DFT results

According to r2SCAN meta-GGA, YBa4SbO8 in Cmmm has a V/N of 17 Å3/atom.
According to rSCAN, NiCo3 in P-6m2 (-0.5% biaxial strain in the (0001) plane) has a magnetic moment per atom of 1.5 μ_B/atom.
According to HSE06 hybrid DFT, NbHf2ScC4 in P2/m has a calculated VBM–CBM gap of 0.0 eV.
According to r2SCAN meta-GGA, Cd2SiTe4 in I-42m has a formation enthalpy of -0.4 eV per atom.
According to DFT (PBEsol), Hg2SnPb2Te5 in R3m has a V/N of 30 Å3/atom.
At the HSEsol level, CSe2 in P42/mnm (+0.75% shear strain between [110] and [001]) (remark: doubtful) shows a directional harmonic mean hole mass ⟨1/mh*⟩⁻¹ of 0.912 m0.
According to HSE06+BSE, SrNa2Se2 in P-3m1 has a refractive index at 589 nm including excitonic effects of 2.482.
At the r2SCAN meta-GGA level, PdNiCo3Fe5 in Cm shows a magnetic moment per atom of 2.1 μ_B/atom.
According to PBEsol+DMFT, MnP-type palladium monogermanide in Pnma has a maximum dynamically screened moment of a d shell in the paramagnetic state of 0.000 μB, a largest unscreened (instantaneous) d-shell local moment of 0.778 μB and a QP mass enhancement of 1.016.
According to DD-RSH-CAM, K2TlPO4 in Imm2 (-1.5% biaxial strain in the (001) plane) has a calculated direct gap Eg,dir of 6.679 eV.
According to SevenNet-0 (machine-learned potential), RhIn2 in I4/mcm has a B0 of 98 GPa.
At the HSE06 hybrid DFT level, SrTa2O6 (strontium metatantalate) in P4/mmm (+1% biaxial strain in the (001) plane) shows a calculated VBM–CBM gap of 3.5 eV. When unstrained SrTa2O6 (Pnma) is measured, the band gap is 4.4 eV (powder, diffuse-reflection absorption spectroscopy).
At the HSE06 hybrid DFT level, Rb2AsSiH in P21/m shows a calculated VBM–CBM gap of 1.1 eV.
At the r2SCAN meta-GGA level, WCrNi in Imma shows a DOS within ~0.2 eV of EF of 1.095 states/eV per atom.
According to SevenNet-l3i5 (machine-learned potential), Y6SiGe5 in C2 has a formation enthalpy of -0.9 eV per atom.
According to HISS, BaTiS3 (barium titanium trisulfide) in Pm-3m has a V/N of 22 Å3/atom. When BaTiS3 (P63/mmc) is measured, the volume is 22.92 Å³/atom (diffraction).
At the rSCAN level, Ga3AuZr2 in R-3m shows a DOS within ~0.2 eV of EF of 0.497 states/eV per atom.
At the MGGAC level, ScGdSi in I4/mmm (+4.5% biaxial strain in the (001) plane) shows a DOS within ~0.2 eV of EF of 0.443 states/eV per atom, a spin polarisation near the Fermi level of 76.34 % and a highest spin magnetic moment among all atomic sites of 7.043 μB.
At the DFT-LDA level, MoTa2Se4Te2 in P3m1 (+4.5% biaxial strain in the (0001) plane) shows a DOS within ~0.2 eV of EF of 0.671 states/eV per atom.
According to DFT (PBEsol), Al3Ga2In2As7 in R3m (on the lattice of In2Ga2Al3P7) has an optical transition energy (median) of 4.261 eV.
At the r2SCAN+D4 level, CFN in I4mm shows a calculated direct gap Eg,dir of 6.735 eV.
According to MACE-MPA-0 (machine-learned potential), Ni3Pt3GeSi2 in I-4m2 has a lowest zone-center optical phonon frequency (negative if imaginary) of 58.57 1/cm.
According to DFT (PBEsol), HfScP in P4/nmm has a formation enthalpy of -1.0 eV per atom.
At the r2SCAN meta-GGA level, CaSc2O4 (calcium scandium oxide) in Pnma shows a calculated direct gap Eg,dir of 4.016 eV.